First-principles data

## LaNiIn (P-62m)
r2SCAN meta-GGA results
atomic volume: 22.4 Å³ per atom

## Cr23RuO72 (Pm)
r2SCAN+rVV10 results
atomic volume: 13.8 Å³ per atom

## CdFe16Ge7O32 (Cm)
r2SCAN+U results
atomic volume: 10.8 Å³ per atom

## PbS (P-6m2)
rev-vdW-DF2 results
atomic volume: 26.7 Å³ per atom
expt.: PbS (Fm-3m): volume 25.91 Å³/atom (150 K, diffraction)

## Ga3InS5 (P1)
r2SCAN+rVV10 results
atomic volume: 23.3 Å³ per atom

## Sn2Pd2Ir2Hf4SbAs (R3m)
MS2 results
atomic volume: 20.1 Å³ per atom

## SnMgAg2Se4 (I-4)
r2SCAN+rVV10 results
atomic volume: 27.0 Å³ per atom

## Ga16Os6Lu6Si (Fm-3m)
r2SCAN meta-GGA results
atomic volume: 17.2 Å³ per atom